Simulation summary

DFT-PBE run on AuCuIn4 (space group I422) finished: density of states within about 0.4 eV of the Fermi energy = 0.354 states/eV per atom
DFT-PBE run on Heusler Ni2MnSn (space group Fm-3m), Sb substituting for Sn, 25% Sb finished: density of states within about 0.4 eV of the Fermi energy = 0.622 states/eV per atom, DOS spin polarization near EF = -24.20 %, net spin magnetization integrated over the cell = 15.58 Bohr magnetons, highest spin magnetic moment among all atomic sites = 3.385 Bohr magnetons
DFT-r2SCAN run on monoclinic Co2Cu (space group P2/m), substitutional Pd on the Cu site (Pd_Cu), dopant: Pd, 25% finished: density of states within about 0.4 eV of the Fermi energy = 0.822 states/eV per atom, DOS spin polarization near EF = -66.61 %, net spin magnetization integrated over the cell = 15.17 Bohr magnetons, highest spin magnetic moment among all atomic sites = 1.967 Bohr magnetons
DFT-r2SCAN run on tetragonal TiNbCo6 (space group P4/mmm), substitutional Ta on the Nb site (Ta_Nb), site fraction 1/4 finished: density of states within about 0.4 eV of the Fermi energy = 1.019 states/eV per atom
revTPSS run on fcc CrH2, substitutional Zr on the Cr site (Zr_Cr), site fraction 1/8 (remark: not the ground state) finished: density of states within about 0.4 eV of the Fermi energy = 0.507 states/eV per atom, DOS spin polarization near EF = 17.91 %, net spin magnetization integrated over the cell = 15.41 Bohr magnetons, highest spin magnetic moment among all atomic sites = 2.827 Bohr magnetons
LAK run on trigonal ordered Hf0.5Zr0.5N (space group P-3m1) finished: density of states within about 0.4 eV of the Fermi energy = 0.236 states/eV per atom
DFT-r2SCAN run on tetragonal LiFeP (space group P4/nmm), neutral P-site vacancy (V_P), 24-site supercell (remark: doubtful: the cells may be in different spin or electronic states, so their differences needn't come from the stated change) finished: density of states within about 0.4 eV of the Fermi energy = 0.396 states/eV per atom
DFT-r2SCAN run on monoclinic ordered Hf0.2Zr0.4Ti0.4N (space group Cm), neutral Ti-on-Zr antisite defect (Ti_Zr) (site 2 of 2), 30-site supercell finished: density of states within about 0.4 eV of the Fermi energy = 0.380 states/eV per atom
DFT-PBEsol run on Ni6TlAlN2 (space group P4/mmm), Zn substituting for Ni (12-fold site), 16.7% Zn finished: density of states within about 0.4 eV of the Fermi energy = 0.594 states/eV per atom
DFT-PBEsol run on B2 FeAl finished: density of states within about 0.4 eV of the Fermi energy = 1.103 states/eV per atom, DOS spin polarization near EF = -63.90 %, highest spin magnetic moment among all atomic sites = 0.737 Bohr magnetons [observed: ordered moment 0 μB (for Fe)]
PBE+D3(BJ) run on trigonal TaWS2Se2 (space group P3m1), neutral S-site vacancy (V_S) (next to 3 W), 24-site supercell finished: density of states within about 0.4 eV of the Fermi energy = 0.412 states/eV per atom
DFT-r2SCAN run on orthorhombic RhCoNiAl3 (space group Immm) finished: density of states within about 0.4 eV of the Fermi energy = 0.329 states/eV per atom, DOS spin polarization near EF = 16.59 %, highest spin magnetic moment among all atomic sites = 1.089 Bohr magnetons
revTPSS run on tetragonal ordered W0.25Mo0.75GeSi (space group P4mm), substitutional Bi on the Si site (Bi_Si) (next to 3 Ge, 3 Mo, 2 Si and 2 W), site fraction 1/8 finished: density of states within about 0.4 eV of the Fermi energy = 0.232 states/eV per atom
DFT-PBE run on tetragonal Ta3Nb3CN5 (space group P4mm), substitutional Se on the N site (Se_N) (site 4 of 5), dopant: Se, 20% finished: density of states within about 0.4 eV of the Fermi energy = 0.410 states/eV per atom
DFT (LDA) run on trigonal Ga3AsSb2 (space group P3m1), neutral Ga-on-As antisite defect (Ga_As), 24-site supercell finished: density of states within about 0.4 eV of the Fermi energy = 0.225 states/eV per atom
DFT-PBEsol run on orthorhombic CrGe2Se2S (space group Immm) finished: density of states within about 0.4 eV of the Fermi energy = 0.286 states/eV per atom, DOS spin polarization near EF = 93.79 %, highest spin magnetic moment among all atomic sites = 3.559 Bohr magnetons
vdW-DF-cx run on ZrCl3 (space group P63/mcm), Hf substituting for Zr, 16.7% Hf finished: density of states within about 0.4 eV of the Fermi energy = 0.274 states/eV per atom
DFT-PBEsol run on monoclinic CoNi3GeSi3 (space group Pm), neutral Ge-on-Ni antisite defect (Ge_Ni) (next to 2 Co, 2 Ge, 2 Ni and 4 Si), 32-site supercell finished: density of states within about 0.4 eV of the Fermi energy = 0.343 states/eV per atom
TPSS run on V2AlC MAX phase (space group P6_3/mmc), neutral C-on-Al antisite defect (C_Al), 32-site supercell finished: density of states within about 0.4 eV of the Fermi energy = 0.592 states/eV per atom
WC run on hexagonal MnB2 (space group P6/mmm), neutral interstitial N (N_i), 24-site supercell finished: density of states within about 0.4 eV of the Fermi energy = 0.438 states/eV per atom, DOS spin polarization near EF = -7.25 %, net spin magnetization integrated over the cell = 0.752 Bohr magnetons, highest spin magnetic moment among all atomic sites = 1.935 Bohr magnetons
DFT-r2SCAN run on orthorhombic Ta3CN2 (space group Imm2), substitutional Si on the C site (Si_C) (site 2 of 2), dopant: Si, 25% finished: density of states within about 0.4 eV of the Fermi energy = 0.398 states/eV per atom
DFT (LDA) run on tetragonal W2B (space group I4/mcm), substitutional Mo on the W site (Mo_W), site fraction 1/16 finished: density of states within about 0.4 eV of the Fermi energy = 0.555 states/eV per atom
r2SCAN+rVV10 run on rhombohedral ordered Zr0.5Ti0.5N (space group R-3m) finished: density of states within about 0.4 eV of the Fermi energy = 0.374 states/eV per atom
optB88-vdW run on trigonal Si3CGe2 (space group P3m1) finished: density of states within about 0.4 eV of the Fermi energy = 0.124 states/eV per atom
DFT-PBE run on GdRuPdSi2 (space group I-4m2) finished: density of states within about 0.4 eV of the Fermi energy = 0.547 states/eV per atom, DOS spin polarization near EF = -12.84 %, highest spin magnetic moment among all atomic sites = 6.986 Bohr magnetons
PBE+D3(BJ) run on 2H-TaS2, neutral Ta-site vacancy (V_Ta), 24-site supercell (remark: doubtful) finished: density of states within about 0.4 eV of the Fermi energy = 0.594 states/eV per atom
DFT-PBE run on Sn3C2Ge (space group P3m1) finished: density of states within about 0.4 eV of the Fermi energy = 0.191 states/eV per atom
PW91 run on orthorhombic ordered TaW0.5Mo0.5P2 (space group Amm2), neutral Ta-site vacancy (V_Ta) (site 1 of 2), 24-site supercell finished: density of states within about 0.4 eV of the Fermi energy = 0.373 states/eV per atom
RPBE run on orthorhombic ordered Zr0.5Ti0.5Si2 (space group F222), neutral interstitial C (C_i), 36-site supercell finished: density of states within about 0.4 eV of the Fermi energy = 0.318 states/eV per atom
DFT-r2SCAN run on rhombohedral FeCoSi4 (space group R-3m), neutral Fe-on-Co antisite defect (Fe_Co), 24-site supercell finished: density of states within about 0.4 eV of the Fermi energy = 0.610 states/eV per atom
LAK run on A15 Nb3Al finished: density of states within about 0.4 eV of the Fermi energy = 1.155 states/eV per atom
SCAN run on NbSnPtSe2S4, sheet (remark: doubtful) finished: density of states within about 0.4 eV of the Fermi energy = 0.354 states/eV per atom